Simulation summary

- 3R-copper aluminum oxide: r²SCAN electronic permittivity by r2SCAN 5.25 [lab value: electronic permittivity = 5.1 (single crystal, in the basal plane, fit to refractive-index dispersion from interference fringes)]
- ZrTi2N4 (Pnma): HSE06 theoretical least direct gap 1.50 eV, theoretical band gap with spin-orbit coupling 1.45 eV, density 5.41 g/cm³, energy above competing phases 87 meV/atom
- manganese(IV) selenite (Mn(SeO₃)₂) (P2₁/c, No. 14), start: r²SCAN: DFT (r2SCAN) band gap of the r2SCAN run from which G0W0 starts 2.10 eV
- NaSiS₂ (P2/m, No. 10): r2SCAN+rVV10 volume 21.3 Å³ per atom